[the study of doping limits (r2SCAN, against HSE06's band edges)] half-Heusler LiMgP (space group F-43m): n-type Fermi-level limit below EC = -0.18 eV, VBM-referenced Fermi energy at the hole-doping limit = 0.43 eV
[HSE06] CaZn2As2 (space group P-3m1, trigonal): calculated minimum direct band gap = 1.29 eV
[r²SCAN] coldwellite (Pd3Ag2S): ρ = 9.75 g/cc, energy relative to the most stable decomposition products = -20 meV per atom, E_coh = 3.73 eV/atom, density of states at the Fermi level = 0.39 per eV per atom; vs measured: density 9.9 g/cm³ (coldwellite, calculated from X-ray cell)
[HSE06] Ga2GeS (space group I-42d, tetragonal): calculated minimum direct band gap = 1.47 eV, calculated band gap with SOC = 1.45 eV, ρ = 4.54 g/cc, energy relative to the most stable decomposition products = 20 meV per atom
[the study of adsorption in HSE06 (starting from r2SCAN's structures)] Zr5Pb3Ge (10-10) surface (space group P63/mcm, hexagonal): E_ads(H) from HSE06 = -1.08 eV, E_ads(S) from HSE06 = -3.13 eV, HSE06 adsorption energy difference ΔE_H* − ΔE_S* = 2.05 eV
[LDA] Ca2Al7 (01-15) surface (space group R-3m, rhombohedral): surface formation energy = 1.02 J m⁻²
[HISS] Cd31Be8TaTe40 (space group P1): calculated HISS band gap = 0.82 eV
[r²SCAN] Ba3Sb2O8 (space group R-3m, rhombohedral): B0 = 73 GPa
[r²SCAN] Cs3CuS2 (space group R-3c, rhombohedral): net magnetization = 0.00 μB/atom
[r²SCAN] ordered Hf1.5Zr0.5C (space group R-3m, rhombohedral): calculated band gap = 0.00 eV
[HSE06] Ga2SnO4 (space group Ama2, orthorhombic): heat of formation = -1.71 eV/atom
[r2SCAN+rVV10] PbTe3 (space group P4/mmm), interstitial P: Eb of one added P atom = -1.19 eV, relaxation volume Ω_rel of an interstitial phosphorus atom = 96.9 Å3, change in total magnetic moment of the cell on adding one P atom = 0.00 μB
[r2SCAN+rVV10] ordered Hf0.875Zr0.125O2 (01-1) surface (space group P1, triclinic) (remark: may be polar): surface formation energy = 1.90 J m⁻²
[an estimate of Ce³⁺'s light (PBEsol ΔSCF and a learned potential's force constants, scaled to measurement)] Gd3GaO6 (space group Cmc21): estimated Ce³⁺ 5d→4f emission energy = 2.76 eV
[r2SCAN+rVV10] palmierite-type Ba3Nb2O8 (space group R-3m): rigidity modulus = 29 GPa, Young's modulus of elasticity = 79 GPa
[vdW-DF3-opt2] InGeSe3 (space group P-31m, trigonal): heat of formation = -0.38 eV/atom